Calculated properties

At the rVV10 level, an ultrathin sheet of 3R-molybdenum(IV) selenide [R3m, no. 160] (1-layer) shows a mean nearest-neighbour distance of 2.568 Å, a thickness between the outermost atoms of 3.375 Å and a unit-cell parameter a of 3.352 Å.
According to DFT-PBEsol, InGaP2 [Pmn21] has an E_form of -0.3 eV per atom.
At the hybrid DFT (HSE06) level, the (10-10) 4H-carborundum surface (hydrogen-terminated film, 10.7 Å thick) shows a calculated band-gap energy of 3.6 eV. In experiments on bulk SiC (4H, P63mc), the band gap is 3.28 eV.
According to optB88-vdW, an ultrathin sheet of GST-124 (GeSb2Te4) [R3m, no. 160] (thickness of 2 layers) (remark: doubtful) has a work function Φ of 4.4 eV.
At the DFT-PBE level, Sr2CuO3 [Immm] shows a unit-cell parameter a of 3.543 Å, a b lattice parameter of 3.977 Å, a unit-cell edge length c of 12.66 Å, a mass per unit volume of 5.337 g cm⁻³, a mean nearest-neighbour distance of 2.150 Å and a shortest interatomic distance d_min of 1.961 Å. When it is measured, a = 3.496 Å (X-ray powder diffraction, on the paper's own axes).
At the DFT-PBE level, BaPbTiSnO6 [Imm2, no. 44] shows an average volume per atom of 15 Å3/atom.
According to optB88-vdW, WSSe [P-3m1, no. 164] has a calculated largest spacing between adjacent energy levels near the Fermi level of 0.722 eV and a calculated energy gap between occupied and unoccupied states of 0.722 eV. When WSSe (P3m1) is measured, the optical gap is 1.89 eV (film, 1 layer, 4 K, reflectance contrast and photoluminescence).
According to PET-OMAD-S (machine-learned potential), GaAl3PSb2As [Pm] has an E_form of -0.3 eV per atom.
At the DFT-PBEsol level, a (001) slab of sodium tetrathiophosphate (Na3PS4) [I-43m, no. 217] (6.9 Å thick layer) shows a surface energy of 0.3 J/m2.
According to PBE0@PBE, the (110) Li3Cl2I surface [I4/mmm, no. 139] (11.0 Å thick layer) has an ionization potential (IP) of 7.4 eV.
At the DFT-PBE level, a neutral N interstitial in Ti2N2O [Cmc21] (30-atom cell) shows a net μ_spin per cell of 1 μ_B and a max. atomic spin moment m_s of 0.137 μ_B.
According to DFT-PBEsol, InAl3O6 [R3, no. 146] has a polycrystalline shear modulus in the Voigt-Reuss-Hill approximation of 116.2 GPa, a Hill-averaged Young's modulus of 295.3 GPa, an elastic stiffness coefficient c11 of 408.0 GPa and an elastic stiffness coefficient c12 of 161.5 GPa.